Computed values

Crystal  Symmetry  System  measured  Functional  Remark  Calculated smallest direct gap [eV]
ordered SnS₁.₅Se₀.₅  P3m1  -1% biaxial strain parallel to (0001)  -  PBE0@PBE  -  2.470
KLaSiS4  P21/m  +1.2% biaxial strain in the (001) plane  -  HSE06@PBE  -  3.968
ordered AlP₀.₅Sb₀.₅  R3m  -  -  r2SCAN  -  0.755
wurtzite AlAs  P63mc  -  AlAs (F-43m): smallest direct gap = 3.02 eV  GLLB-SC  -  3.131
AgCuHgI₄  P222  +0.8% biaxial strain parallel to (100)  -  PBE0  -  1.725
K3LaI6  Fm-3m  on the lattice of K3LaBr6  -  HSE06@PBE  -  4.077
In2PAs  R3m  -  -  HSE03  -  0.422
rock-salt NaF  Fm-3m  -  band gap = 11.6 eV (NaCl structure)  r2SCAN  -  7.404
LaY₃N₄  Cmmm  (001) in-plane biaxial strain of +2%, no out-of-plane cell relaxation  -  PBE  doubtful: the gap is so narrow that the bands may be crossed or inverted  0.106
ordered InSe₀.₁₂₅S₀.₁₂₅Te₀.₇₅  Cmm2  -  -  r2SCAN  -  0.229
GeSi₅  C2/m  under uniaxial strain of -1% in the [010] direction  -  PBEsol  -  0.582
BiSb₃Se₃Te₃  R3m  +2.4% biaxial strain parallel to (001)  -  HSE06  doubtful: the step to a band edge, which was taken from another method's bands, may not hold here  0.176
Al₂ScN₃  P3m1  in the unit cell of Al₂GaN₃  -  HSE06  -  4.145
ScN  P6̄m2  -  ScN (rock-salt, Fm-3m): smallest direct gap = 2.1 eV  r2SCAN  -  0.233
ordered W₀.₅Mo₀.₅O₃  Fm3̄m  -  -  rSCAN  -  0.385
tetragonal SiS₂  I4̄2d  -  -  HSEsol  -  4.030
ordered Hf₀.₅Zr₀.₅SSe  P3m1  -  -  PBE+D3(BJ)  -  1.199
KLaSn₂O₆  P4/mmm  under uniaxial strain of -1.5% in the [001] direction  -  HSE06@PBE  -  3.852
ordered Hf₀.₅Ti₀.₅O₂  P4̄m2  -  -  HSE06  -  4.003
Na3PaF8  I4/mmm  -  -  r2SCAN  -  4.964
α-quartz SiO₂  P3₂21  +2.4% biaxial strain parallel to (0001)  unstrained SiO2 (P42/mnm): optical gap = 8.75 eV (single crystal, 290 K, optical absorption threshold)  GW (G₀W₀@PBE)  -  9.116
Cu₂Al₂SbPCl₂  C2  -0.8% biaxial strain parallel to (100)  -  HSE06  -  2.281
pyrite-type ZnSe2  Pa-3  -  -  r²SCAN+rVV10  -  1.133
W₃Se₅S  -  sheet, strained +1% along both in-plane axes  -  HSE06@PBE  -  2.127